Task: estimate the r2SCAN+D3(BJ) result for InSe (indium(II) selenide) (Cmcm).
Answer: electron effective mass m* 0.12 mₑ
Experimentally, InSe (phase not stated) has an electron mass of 0.143 m_e.

Q: What does DFT (r2SCAN) give for a neutral O-site vacancy in BaCu<sub>2</sub>O<sub>4</sub> (I4<sub>1</sub>/a) (28-site supercell)?
A: The average outward relaxation of the first-neighbor shell around the defect is 0.152 Å and the largest displacement magnitude among host-lattice atoms is 0.904 Å.

Q: What does DFT (r2SCAN) give for the (001) facet of Hf<sub>2</sub>Au<sub>8</sub>Zn (Immm) (film thickness 19.0 Å)?
A: The workfunction is 4.25 eV.

Task: estimate the DFT (PBEsol) result for a neutral H interstitial in Ge2Si5C (Amm2) (32-atom cell, from the pure elements).
Answer: ΔE<sub>f</sub> -1.09 eV

Q: What does DFT (r2SCAN) give for the (0001) facet of hcp calcium metal (film thickness 19.2 Å)?
A: The calculated bandgap is 0.00 eV.
When bulk Ca (Fm-3m) is measured, the band gap is 0 eV (a metal, no gap).

Q: What does rev-vdW-DF2 give for Sc2Sb2S3Te3 (Pm)?
A: The E<sub>f</sub> is -0.89 eV/atom.

Task: estimate the DFT (r2SCAN) result for neutral Na on the K site in K<sub>2</sub>NaIrCl<sub>6</sub> (I4/m) (30-site supercell).
Answer: average outward relaxation of the first-neighbor shell around the defect -0.046 Å and largest displacement magnitude among host-lattice atoms 0.619 Å

Task: estimate the DFT (PBEsol) result for the (10-11) facet of Ir<sub>3</sub>Sn<sub>4</sub> (R-3m) (film thickness 10.7 Å) (remark: doubtful).
Answer: density of electronic states g(E) within roughly 0.2 eV on either side of the Fermi level 0.528 states/eV per atom

Q: What does DFT (r2SCAN) give for a neutral Cd vacancy (next to 1 S and 3 Te) in CdZn3STe3 (Pm) (32-atom cell, from the pure elements)?
A: The ΔE<sub>f</sub> is 2.62 eV.

Task: estimate the r2SCAN+SOC result for the (101) facet of Hf<sub>4</sub>CuP (P4/mcc) (film thickness 4.0 Å).
Answer: workfunction 3.67 eV

Task: estimate the DFT (r2SCAN) result for La3LuNi4Sn2 (Amm2).
Answer: density ρ 8.200 g/cm³, average nearest-neighbour interatomic distance 2.706 Å, lattice parameter a 3.785 Å, unit-cell parameter b 10.53 Å, c-axis lattice parameter 10.81 Å and average distance from La to its 6 nearest neighbors 2.980 Å

Task: estimate the r2SCAN+SOC result for a neutral Au-site vacancy in Y<sub>2</sub>AuCuSi<sub>2</sub> (P-6m2) (24-site supercell).
Answer: density of electronic states g(E) within roughly 0.4 eV on either side of the Fermi level 0.391 states/eV per atom

Q: What does vdW-DF-cx give for the (11-20) surface of TaNbN2 (P-6m2) (7.3 Å film)?
A: The workfunction is 4.01 eV.

Q: What does DFT (r2SCAN) give for MgCdHg<sub>3</sub>O<sub>5</sub> (Cm)?
A: The cell volume per atom is 13.4 Å³/atom.

Task: estimate the DFT (r2SCAN) result for BaLa<sub>2</sub>Pt (R-3m).
Answer: lattice parameter a 4.313 Å, c-axis lattice parameter 31.23 Å, density ρ 6.042 g/cm³, average nearest-neighbour interatomic distance 3.280 Å and shortest nearest-neighbor distance 2.936 Å

Q: What does MACE-MPA-0 (machine-learned potential) give for TiCr<sub>5</sub>Si<sub>2</sub> (P-4m2)?
A: The Voigt–Reuss–Hill shear modulus is 121.8 GPa, the modulus of elasticity (Hill average) is 308.3 GPa, the maximum zone-centre phonon frequency ω<sub>max</sub> of the modelled cell is 334.7 1/cm, the mixing energy relative to Ti<sub>3</sub>Si and Cr<sub>3</sub>Si in the Pm-3n structure is -21.43 meV/atom, the Voigt-Reuss-Hill Poisson ratio ν<sub>VRH</sub> is 0.266 and the longitudinal wave velocity of the polycrystalline aggregate is 7.782 km/s.